Simulation summary

When GdPtGe$_2$ (gadolinium platinum germanide) (Immm) is calculated with DFT (r2SCAN), the calculated electronic band gap is 0.0 eV.

Experimentally, K2Mg(CO3)2 (R-3m) has a bulk modulus of 57 GPa (single crystal, synchrotron single-crystal XRD in a diamond-anvil cell). When dipotassium magnesium dicarbonate (K$_2$Mg(CO$_3$)$_2$) (R$\bar{3}$m) is calculated with r²SCAN+rVV10, the B$_0$ is 70 GPa.

When ZrCo$_3$B$_2$ (zirconium cobalt boride) (R$\bar{3}$m) is calculated with DFT-PBE, the crystallographic density D$_x$ is 7.83 g/cc, the energy relative to competing phases is -68 meV per atom, the E$_{coh}$ per atom is 6.21 eV per atom and the electronic density of states at the Fermi level N(E$_F$) is 0.45 per eV per atom.

We ran DFT (r2SCAN) on ScTiGe (scandium titanium germanide) (I4/mmm) (ISPIN = 1) and found that its average volume per atom is 19 Å³ per atom.

We ran DFT-PBE on FeTiTaO$_6$ (iron titanium tantalum oxide) (P4$_2$nm) and found that its calculated electronic band gap is 0.7 eV.

When SrTh$_2$O$_2$N$_2$ (R$\bar{3}$m) is calculated with G₀W₀@r²SCAN, the calculated direct–fundamental quasiparticle gap difference (G₀W₀, electron–hole interaction neglected) is 0.41 eV.

When Na2CrMoS4 (R-3m) is calculated with hybrid DFT (HSE06), the calculated electronic band gap is 1.7 eV.

When Ca3La2Sb3As (P63/mcm) is calculated with DFT (r2SCAN), the crystallographic density D$_x$ is 4.85 g/cc, the energy relative to competing phases is 132 meV per atom, the E$_{coh}$ per atom is 4.04 eV per atom and the electronic density of states at the Fermi level N(E$_F$) is 0.01 per eV per atom.

We ran DFT (r2SCAN) on RbTlBr$_3$ (rubidium thallium bromide) (C2/m) and found that its magnetic moment is 0.0 μB per atom.

When the Sc-Ni compound ScNi$_5$ (F$\bar{4}$3m) is calculated with DFT (r2SCAN), the heat of formation is -0.2 eV per atom.

We ran DFT (r2SCAN) on Bi3O4Br (P4/mmm) and found that its high-frequency dielectric constant ε$_∞$ (r2SCAN) is 6.05.

We ran DFT (r2SCAN) on Li$_8$VO$_6$ (lithium vanadium oxide) (R$\bar{3}$) (remark: the magnetic order is undecided) and found that its maximum atomic magnetic moment μ$_{max}$ is 0.79 μB, its spontaneous magnetization is 0.10 T and its min(E$_{non}$-FM) − E$_{FM}$ is 1 meV per magnetic atom.